Formula & Symmetry & System & Theory & Remark & Result & observed \\
\hline
δ-AuSn & P63/mmc & -4.5% biaxial strain in the (11-20) plane & DFT-PBE & - & density of states within about 0.2 eV of the Fermi energy 0.362 states/eV per atom & - \\
Li$_6$SbAsO$_8$ & P2 & - & SevenNet-l3i5 (machine-learned potential) & - & wavenumber of the lowest-lying optical phonon at the Brillouin zone centre (negative if imaginary) 131.2 cm-1 & - \\
ordered Ta$_{0.5}$Nb$_{0.5}$W & C2/m & C2/m ordering, 44% unlike pairs & DFT-PBE & - & volume 17.0 Å³ per atom & - \\
NaAgSe & P4/nmm & - & PW91 & doubtful: the gap is so narrow that the bands may be crossed or inverted & calculated min. direct gap 0.062 eV & - \\
Cd$_2$Si$_2$As$_3$I$_3$ & Cm & - & rev-vdW-DF2 & - & lattice constant a 20.96 angstrom; cell parameter along the b axis 3.832 angstrom; length of lattice vector c 6.800 angstrom; ρ$_{calc}$ 5.482 g cm⁻³; avg. NN distance r$_{NN}$ 2.683 angstrom; ∠(a, c) of the conventional cell 100.5 degrees & - \\
Li$_2$TlPb & Fm$\bar{3}$m & - & DFT-PBE & - & Voigt–Reuss–Hill shear modulus 11.70 GPa; modulus of elasticity (Hill average) 31.10 GPa; elastic modulus C$_{11}$ 38.87 GPa; elastic modulus C$_{12}$ 25.99 GPa; elastic modulus C$_{44}$ 17.44 GPa; ν$_H$ 0.329 & - \\
InBNAs & R3m & - & DFT-r2SCAN & doubtful: it includes the strain energy of another functional's geometry & E$_{form}$ -0.20 eV per atom & - \\
Ag$_3$Bi$_2$SbO$_6$ & P$\bar{3}$m1 & - & DFT-PBE & - & density of states within about 0.4 eV of the Fermi energy 0.121 states/eV per atom & - \\
Y$_2$TaAsO$_8$ & Cm & (100) plane strained biaxially by -3%, remaining dimensions unchanged & DFT-PBE & - & energy difference ΔE with respect to the unstrained lattice 30.64 meV per atom; mean biaxial stress (tension positive) -14.08 GPa & - \\
L10 PtNi & P4/mmm & - & AM05 & - & density of states within about 0.2 eV of the Fermi energy 1.952 states/eV per atom & - \\
GeSi$_2$N$_4$ & Imma & -1.2% uniaxial strain parallel to [100] & CHGNet 0.3.0 (machine-learned potential) & - & energy difference ΔE with respect to the unstrained lattice 1.235 meV per atom; uniaxial stress σ (positive in tension) -3.677 GPa & - \\
NiO & R$\bar{3}$m & - & rigid-ion Morse (force field) & - & volume 9.2 Å³ per atom & NiO (Fm-3m): volume 9.08 Å³/atom (diffraction) \\
BaCuMnF$_7$ & C2/c & - & DFT-r2SCAN & - & magnetic moment 0.00 μB per atom & - \\
NbCoSi & P-62m & +1.12% shear strain between [0001] and [1-100] & DFT-r2SCAN & - & avg. NN distance r$_{NN}$ 2.430 angstrom; shortest center-to-vertex distance in the Si coordination polyhedron 2.354 angstrom; largest Si–ligand distance in the first coordination shell 2.605 angstrom & - \\
TiCr3N2 & Imm2 & - & PET-OMat-S (machine-learned potential) & doubtful: it relaxed to a cell whose proportions differ from the given one's by over 8%; without LO-TO splitting & top zone-centre optical mode 695 cm-1 & - \\
In2SeS & P2/m & - & HSE06@PBE & - & calculated energy gap 0.98 eV & - \\
ordered Sn$_{0.5}$Si$_{0.5}$O$_2$ & R$\bar{3}$m & - & PW91 & - & calculated min. direct gap 1.669 eV & - \\
SbAsTa$_2$O$_8$ & P1 & - & DFT-PBEsol & - & volume 13.0 Å³ per atom & - \\
AgInSSe & R3m & - & PET-OMat-S (machine-learned potential) & without LO-TO splitting & top zone-centre optical mode 211 cm-1 & - \\
PdCo$_3$ & P4/mmm & - & DFT-PBEsol & - & density of states within about 0.2 eV of the Fermi energy 1.116 states/eV per atom; Fermi velocity averaged over the Fermi surface 3.091 10⁵ m/s; spin polarization near the Fermi level -71.06 %; largest local spin magnetic moment μ$_{spin}$ 1.843 μB; free-carrier plasma energy averaged over all directions 6.636 eV; bare in-plane plasma frequency ω$_p$,ab 6.899 eV & - \\
alpha-quartz SiO$_2$ & P3$_2$21 & +2% uniaxial strain parallel to [0001] & DFT-PBEsol & - & lattice constant a 4.953 angstrom; length of lattice vector c 5.562 angstrom; ρ$_{calc}$ 2.533 g cm⁻³; avg. NN distance r$_{NN}$ 1.621 angstrom; shortest center-to-vertex distance in the O coordination polyhedron 1.621 angstrom; largest O–ligand distance in the first coordination shell 1.625 angstrom & unstrained SiO2 (low quartz (α-quartz), P3121): a = 4.913 Å; unstrained SiO2 (α-quartz (low quartz), P3121): density 2.65 g/cm³ \\
GeSi$_{11}$ & P$\bar{4}$m2 & under biaxial strain of +2.4% in the (001) plane & DFT-PBE & - & volume 21.3 Å³ per atom & - \\
Fe$_4$CoNi & Amm2 & - & MACE-MPA-0 (machine-learned potential) & without LO-TO splitting & top zone-centre optical mode 277 cm-1 & - \\
Cs$_2$K$_2$NCl & Pm & lattice fixed to that of Cs$_2$Rb$_2$NCl & DFT-PBEsol & - & avg. NN distance r$_{NN}$ 2.813 angstrom; mean first-shell distance ⟨R⟩ for the K site 2.722 angstrom & - \\
rock-salt RbH & Fm$\bar{3}$m & - & GW (G0W0@PBE) & - & calculated min. direct gap 5.254 eV & optical gap 4.91 eV (at an unstated temperature, by optical transmission) \\
HfZrTi$_2$O$_8$ & Pmm2 & - & HSEsol & - & calculated energy gap 3.76 eV & - \\
Pb$_2$HfTiO$_6$ & Fm$\bar{3}$m & under biaxial strain of -2.25% in the (001) plane & DFT-PBEsol & doubtful & energy difference ΔE with respect to the unstrained lattice 16.70 meV per atom & - \\
LiV$_4$Cr$_3$O$_{12}$ & P1 & - & PBE+U & - & E$_{form}$ -2.30 eV per atom & - \\
WReO$_6$ & P4/mmm & - & DFT-PBEsol & - & E$_{form}$ -1.92 eV per atom & - \\
Ta$_2$O$_5$ & Cmmm & under biaxial strain of -0.5% in the (100) plane & DFT-r2SCAN & - & calculated energy gap 2.64 eV & unstrained Ta2O5 (phase not stated): band gap 4.0 eV (approximate) \\
Ca$_3$AsSb & Pmm2 & under biaxial strain of -1% in the (001) plane & GW (G0W0@PBE) & - & calculated energy gap 1.48 eV & - \\
Si$_8$CGe$_7$ & C2 & under biaxial strain of -0.75% in the (001) plane & DFT-r2SCAN & - & largest Si–ligand distance in the first coordination shell 2.400 angstrom & - \\